{"formula": "rhombohedral KNbO₃", "case": "uniaxial strain ε = +0.5% along [11-20]", "xc": "PBE", "calculated direct band gap [eV]": 3.275}
{"formula": "Fe2CoPd", "sg": "Pmmm", "xc": "PBEsol", "crystallographic density Dx [g/cm3]": 9.535, "mean NN distance [Å]": 2.485, "a [Å]": 2.655, "lattice parameter b [Å]": 3.418, "c-axis lattice parameter [Å]": 5.316, "average nearest-neighbor distance at the 12-coordinate Pd site [Å]": 2.620}
{"formula": "cubic MnAl", "sg": "#221", "case": "at the lattice parameters of MnRh", "xc": "LDA", "mean NN distance [Å]": 2.558, "average nearest-neighbor distance at the 8-coordinate Al site [Å]": 2.558}
{"formula": "monoclinic RbO₃Cl", "sg": "#11", "xc": "PBEsol", "crystallographic density Dx [g/cm3]": 2.910, "mean NN distance [Å]": 1.786, "a [Å]": 4.873, "lattice parameter b [Å]": 5.751, "lattice parameter β (conventional cell) [deg]": 108.8, "average nearest-neighbor distance at the 9-coordinate Rb site [Å]": 3.033, "measured": "RbO3Cl (hexagonal, R3m): density = 3.19 g/cm³"}
{"formula": "Hg6PAs3", "sg": "R-3m", "xc": "SevenNet-0 (machine-learned potential)", "remark": "doubtful: it relaxed to a cell whose proportions differ from the given one's by over 8%", "elastic tensor component C44 [GPa]": 7.43}
{"formula": "trigonal NbSi₃C₂Ge₂", "sg": "#156", "case": "at 4 GPa", "xc": "PBEsol", "a [Å]": 3.013, "c-axis lattice parameter [Å]": 28.38, "crystallographic density Dx [g/cm3]": 5.155, "mean NN distance [Å]": 2.116, "shortest Si–neighbor distance in the first coordination shell [Å]": 1.824, "dilatation ΔV/V [%]": -2.751}
{"formula": "monoclinic ScCu₃In₂O₆", "sg": "#12", "case": "+1.5% strain along the [010] axis, no transverse cell relaxation", "xc": "PBEsol", "electron effective mass [mₑ]": 0.54}
{"formula": "VBr₃", "case": "2D sheet, +0.5% in-plane biaxial strain", "xc": "HSE06", "EA [eV]": 4.9}
{"formula": "SrAgMnAs2", "sg": "I-4m2", "case": "on the lattice of SrCuMnAs2", "xc": "PBEsol", "net magnetic moment μ [μB per atom]": 0.8}
{"formula": "δ-HfN", "xc": "LAK", "atomic volume [A^3/atom]": 12, "measured": "volume = 11.53 Å³/atom (diffraction)"}
{"formula": "trigonal YInGa₂O₆", "sg": "#164", "xc": "PBE0", "calculated direct band gap [eV]": 4.567}
{"formula": "tetragonal Ca₂TiCrO₆", "sg": "#123", "xc": "PET-OMat-S (machine-learned potential)", "atomic volume [A^3/atom]": 11}
{"formula": "CoCu", "sg": "Pmmn", "xc": "PBEsol", "ν_VRH": 0.320, "polycrystalline longitudinal elastic wave velocity vl [km/s]": 5.637, "transverse sound velocity vt of the polycrystalline aggregate [km/s]": 2.903, "ΘD (elastic) [K]": 437.1}
{"formula": "hexagonal YAlN₂", "sg": "#187", "xc": "MACE-MPA-0 (machine-learned potential)", "bulk modulus K [GPa]": 131}
{"formula": "Al₂SeS", "case": "2D sheet", "xc": "LDA", "remark": "without LO-TO splitting", "highest Γ-point phonon frequency [cm^-1]": 480}
{"formula": "InN", "xc": "CHGNet 0.3.0 (machine-learned potential)", "elastic tensor component C44 [GPa]": 22.55, "ν_VRH": 0.357, "Vickers hardness (empirical model) [GPa]": 4.482, "polycrystalline longitudinal elastic wave velocity vl [km/s]": 4.481, "transverse sound velocity vt of the polycrystalline aggregate [km/s]": 2.113, "ΘD (elastic) [K]": 280.4, "measured": "nanoindentation hardness = 8.8 GPa (295 K, nanoindentation on the basal faces), Debye temperature = 660 K (wurtzite, calorimetric, calorimetry); InN (P63mc): C44 = 55 GPa (film, grazing-incidence inelastic x-ray scattering)"}
{"formula": "NaSbO3", "sg": "R3c", "xc": "PBEsol", "formation energy from the elements [eV atom⁻¹]": -1.4}
{"formula": "B27-TiB", "case": "(001) biaxial strain, ε = +1%", "xc": "PBEsol", "longest Ti bond length in the first coordination shell [Å]": 2.518, "strain along the (001) plane normal [%]": -0.389}
{"formula": "monoclinic ScCu₂GaO₄", "sg": "#12", "xc": "MACE-MPA-0 (machine-learned potential)", "remark": "without LO-TO splitting", "highest Γ-point phonon frequency [cm^-1]": 647}
{"formula": "orthorhombic La₂HgPbSi₂", "sg": "#44", "case": "uniaxial strain ε = -0.75% along [100]", "xc": "PBE", "electronic DOS in a window of about ±0.2 eV centered on the Fermi energy [states/eV per atom]": 0.385}
{"formula": "rhombohedral Mn₂Ag₄GaPb", "sg": "#166", "xc": "PBE", "atomic volume [A^3/atom]": 18}
{"formula": "tetragonal Sr₃RuMnO₇", "sg": "#107", "xc": "PBE+U", "atomic volume [A^3/atom]": 13}
{"formula": "tetragonal HfZrO₄", "sg": "#115", "case": "(001) biaxial strain, ε = +0.75%", "xc": "PBE", "calculated direct band gap [eV]": 4.253}
{"formula": "NaCsGeBr6", "sg": "F-43m", "xc": "PBEsol", "remark": "doubtful: the gap is so narrow that the bands may be inverted", "electron effective mass [mₑ]": 0.28}